Calculated properties

CsAgC₂ (P4₂/mmc, #131) by DFT-HSE06 -> formation energy per atom 0.32 eV/atom
HgPt₅Pd₂ (I4/mmm, #139) by r2SCAN+SOC (remark: doubtful: it includes the strain energy of another functional's geometry) -> formation energy per atom -0.01 eV/atom
RhCoAl₂ (Pm3̄m, #221) by PET-OMat-S (machine-learned potential) -> bulk modulus B_0 180 GPa
Ti₃SiB (Cmcm, #63) by DFT-HSE06 -> V/N 14.0 Å³ per atom
Hf₆C₂B (P3̄1m, #162), P3̄1m-type order, 33% pairs of dissimilar atoms by DFT-PBEsol -> density of states within about 0.4 eV of the Fermi energy 0.754 states/eV per atom, energy relative to the P3̄1m ordering with 67% unlike pairs 15.21 meV per atom
Co₄AgIr (P4/mmm, #123) by DFT-PBEsol -> formation energy per atom 0.19 eV/atom
YMnC₂ (Cmcm, #63), parallel spin alignment by DFT-r2SCAN -> V/N 12.1 Å³ per atom
W2P3 (C2/m) by EV93 -> density of states within about 0.2 eV of the Fermi energy 0.326 states/eV per atom
Hf₃NbCN₃ (Amm2, #38) by DFT-PBEsol -> lowest zone-centre optic mode frequency (negative when imaginary) 96.89 cm⁻¹
LuSe₅ (Cmcm, #63) by TASK -> calculated band gap E_g 0.00 eV
ReTe₂Cl₁₂ (P1̄, #2) by r2SCAN+rVV10 -> calculated band gap E_g 1.37 eV
CuVO₃ (Im3̄, #204), (111) biaxial strain, ε = -0.8% by DFT-r2SCAN -> a 7.194 Å, density ρ 5.798 g/cc, mean nearest-neighbour distance 1.932 Å, minimum first-shell distance around Cu 1.938 Å, d_max from Cu to its first coordination shell 2.562 Å, out-of-plane strain ε_⊥ for the (111) orientation 0.809 %; vs observed: unstrained CuVO3 (Im-3): a = 7.248 Å (polycrystal)
NbSe₂Cl₂, nanosheet, in-plane uniaxial ε = -2%, ⊥ shortest lattice translation by DFT-HSE06 -> m_e* 1.15 m₀
SrMg₃Ge₈O₂₀ (Pm, #6) by rigid-ion Morse (force field) (remark: without LO-TO splitting) -> highest phonon wavenumber at q = 0 (without LO–TO splitting) 940 cm⁻¹
TaS₂H (R3m, #160) by HSE12s+SOC -> calculated lowest direct band-gap energy E_dir 2.913 eV
C₇H₃ClN₂O₂ (P1̄, #2), (001) biaxial strain, ε = +2.25% by rVV10 -> elastic strain energy 0.650 meV per atom, mean biaxial stress (tension positive) 0.359 GPa
KYbBr3 (Pm-3m) by DD-PBE0 (remark: 4f levels left out) -> calculated lowest direct band-gap energy E_dir 6.739 eV
Zn₂PN₃ (Cmc2₁, #36), -1.2% axial strain in the [100] direction by DFT-r2SCAN -> m_e* 0.33 m₀
MoReS4 (Pmmn) by mBEEF -> density of states within about 0.4 eV of the Fermi energy 0.420 states/eV per atom
Fe₄Co₂PdNi₃ (Amm2, #38) by DFT-r2SCAN -> net spin moment 1.75 μ_B/atom
PtNi₇ (P6̄m2, #187), (0001) biaxial strain, ε = -1.2% by DFT-r2SCAN -> net spin moment 0.67 μ_B/atom
UPSe (P4/nmm, #129), +2.4% axial strain in the [001] direction by DFT (LDA) -> density of states within about 0.2 eV of the Fermi energy 2.095 states/eV per atom, DOS spin polarization near E_F 75.56 %, largest local spin magnetic moment μ_spin 1.899 μB; vs observed: unstrained UPSe (P4/nmm): ordered moment 1.35 μB (for U, 4 K, neutron powder diffraction)
Fe₅Pt₄Ni (Pmmm, #47), (001) biaxial strain, ε = +3.6% by PBEsol+DMFT -> maximum dynamically screened moment of a d shell in the paramagnetic state 2.663 μB, maximum equal-time d-shell moment 2.865 μB
Ge₈SiC₇ (P3m1, #156) by rev-vdW-DF2 -> density of states within about 0.4 eV of the Fermi energy 0.249 states/eV per atom
ZrMn₂Al₅ (I4/mmm, #139) by DFT-r2SCAN -> calculated band gap E_g 0.00 eV
SnHfBr₆ (C2/m, #12) by r2SCAN+D3(BJ) -> G_H 10.00 GPa, aggregate Young's modulus Y (VRH) 25.41 GPa, Poisson's ratio (Voigt–Reuss–Hill average) 0.271
Cd₂HgO₃ (C2/m, #12) by DFT-PBEsol -> V/N 13.5 Å³ per atom
FeCo2Ni2 (R3m) by mBEEF -> net spin moment 1.55 μ_B/atom
Pt₃S₃Se₂Te (P3m1, #156) by rev-vdW-DF2 -> density ρ 8.991 g/cc, mean nearest-neighbour distance 2.542 Å, a 3.617 Å, lattice constant c 15.76 Å, average distance from the Pt site to its first coordination shell 2.536 Å
Pt₃Rh₂Al (Cmmm, #65) by DFT-PBEsol -> lowest zone-centre optic mode frequency (negative when imaginary) 55.94 cm⁻¹
CoNi₅In₂ (I4/mmm, #139) by DFT-r2SCAN -> elastic constant C13 167.3 GPa, elastic constant C33 197.7 GPa, elastic constant C44 106.5 GPa, largest local spin magnetic moment μ_spin 1.863 μB, Poisson's ratio (Voigt–Reuss–Hill average) 0.364, polycrystalline longitudinal elastic wave velocity v_l 4.741 km/s
C₁₀HgMn₂O₁₀ (P1̄, #2), (010) biaxial strain, ε = +1.5% by r2SCAN+rVV10 (remark: without LO-TO splitting) -> highest phonon wavenumber at q = 0 (without LO–TO splitting) 2129 cm⁻¹